Computed values

formula & space group & case & functional & remark & result & measured \\
\hline
cubic perovskite cesium manganese chloride & - & biaxially strained by -3% in the (001) plane & HSE06 & - & largest spin moment on one atom 4.504 μB & - \\
InSnCrCl$_6$ & #143 & shear strain of +3% between the [1$\bar{1}$00] and [11$\bar{2}$0] directions & HSE06 & - & largest spin moment on one atom 2.839 μB & - \\
Cs$_2$IrBr$_5$ & #123 & - & WC & doubtful & largest spin moment on one atom 0.000 μB & - \\
LaCrH$_6$ & #166 & - & r²SCAN+SOC & not the ground state & largest spin moment on one atom 2.879 μB; largest orbital moment on one atom, in size 0.017 μB & - \\
Mg2FeO4 & Cmmm & spins up-up-down & HSEsol & - & largest spin moment on one atom 2.047 μB & - \\
BaOsF$_6$ & #166 & - & SCAN+rVV10 & - & largest spin moment on one atom 1.616 μB & - \\
CuCrO$_2$ (cuprous chromite) & #194 & 90° spin spiral & LDA+U & - & largest spin moment on one atom 2.503 μB; energy relative to the parallel start -0.082 meV per Cr atom & CuCrO2 (R-3m): ordered moment = 2.8 μB (single crystal, for Cr, 5 K, neutron diffraction) \\
A-type cerium(III) oxide & - & biaxially strained by -3% in the (11$\bar{2}$0) plane & HSE06 & - & largest spin moment on one atom 0.972 μB & - \\
BaCr2O4 & I41/amd & on the lattice of BaMo2O4 & r2SCAN & - & largest spin moment on one atom 2.929 μB & - \\
GdAgOSe & P4/nmm & - & optB86b-vdW+U & - & largest spin moment on one atom 6.846 μB & - \\
GaCoF$_6$ & #148 & - & r²SCAN+rVV10 & - & largest spin moment on one atom 3.215 μB & - \\
CuMoO$_4$ (copper molybdate) & #63 & uniaxial strain ∥ [100]: +0.8% & PBEsol & - & largest spin moment on one atom 0.608 μB; energy relative to the unstrained cell 0.368 meV/atom; uniaxial stress, positive in tension 1.281 GPa & - \\
Eu$_2$Zn$_7$Al & #115 & uniaxial strain ∥ [110]: -1% & PBEsol & - & largest spin moment on one atom 6.723 μB; energy relative to the unstrained cell 0.369 meV/atom; uniaxial stress, positive in tension -0.652 GPa & - \\
scheelite gadolinium niobate & - & biaxially strained by -1.2% in the (001) plane & HSE06 & - & largest spin moment on one atom 6.842 μB & - \\
Cs$_4$TiVF$_{10}$ & #12 & at the lattice parameters of Rb$_4$TiVF$_{10}$ & HSE06 & - & largest spin moment on one atom 1.876 μB & - \\
K$_2$MnF$_4$ (potassium tetrafluoromanganate(II)) & #69 & at the lattice parameters of Rb$_2$MnF$_4$ & mBJ & - & largest spin moment on one atom 4.631 μB & unstrained K2MnF4 (phase not stated): ordered moment = 4.54 μB (for Mn, 4.2 K, neutron diffraction) \\